Crystal & Symmetry & Functional & Remark & Result & lab value \\
\hline
orthorhombic magnesium heptaboride & Imma, no. 74 & HSE06 & - & calculated smallest valence-to-conduction band separation at the same k-point 2.52 eV; ρ 2.66 g cm⁻³; energy relative to the most stable decomposition products -36 meV per atom & density = 2.59 g/cm³ (MgAlB14 type, powder) \\
tetragonal LiGaAs4 & P41, no. 76 & r2SCANh & - & calculated smallest valence-to-conduction band separation at the same k-point 1.81 eV; calculated band gap with SOC 1.71 eV; ρ 4.40 g cm⁻³; energy relative to the most stable decomposition products 54 meV per atom & - \\
orthorhombic Si3Se & Cmcm, no. 63 & r2SCANh & - & calculated smallest valence-to-conduction band separation at the same k-point 0.58 eV; ρ 3.00 g cm⁻³; energy relative to the most stable decomposition products 55 meV per atom & - \\
monoclinic Sm3NbO7 & P21/c, no. 14 & HSE06 & 4f levels left out & calculated smallest valence-to-conduction band separation at the same k-point 4.58 eV & - \\
alpha-copper gallium oxide & - & HSE06 & - & calculated smallest valence-to-conduction band separation at the same k-point 3.80 eV; calculated band gap with SOC 2.42 eV; ρ 6.25 g cm⁻³; energy relative to the most stable decomposition products -20 meV per atom & band gap = 2.55 eV (powder, optical absorption), density = 6.034 g/cm³ (X-ray); CuGaO2 (Pna21): band gap = 1.47 eV (powder, diffuse reflectance absorption edge) \\
orthorhombic BaSrGe & Pnma, no. 62 & HSE06 & - & calculated smallest valence-to-conduction band separation at the same k-point 0.33 eV; calculated band gap with SOC 0.34 eV & - \\
CdAl2S4 & Imma & HSE06 & - & calculated smallest valence-to-conduction band separation at the same k-point 3.59 eV & CdAl2S4 (I-4): optical gap = 3.94 eV (assuming a direct transition, at 85 K, from optical transmittance and reflectance, on a single crystal) \\
α-molybdenum trioxide & Pnma, no. 62 & HSE06 & - & calculated smallest valence-to-conduction band separation at the same k-point 4.28 eV; calculated band gap with SOC 3.31 eV & band gap = 3.2 eV (orthorhombic alpha-MoO3); MoO3 (orthorhombic alpha-MoO3, Pnma): smallest direct gap = 3.2 eV (nanostructure, diffuse reflectance spectroscopy) \\
monoclinic Pb3Hf2O9F2 & C2/c, no. 15 & HSE06 & - & calculated smallest valence-to-conduction band separation at the same k-point 1.45 eV & - \\
monoclinic Ge2As2S7 & Pc, no. 7 & HSE06 & - & calculated smallest valence-to-conduction band separation at the same k-point 3.05 eV & - \\
monoclinic ordered Cd0.5Zn0.5As2 & P21/c, no. 14 & HSE06 & - & calculated smallest valence-to-conduction band separation at the same k-point 1.00 eV & - \\
rhombohedral ZnAlSbTe & R3m, no. 160 & HSE06 & - & calculated smallest valence-to-conduction band separation at the same k-point 2.01 eV & - \\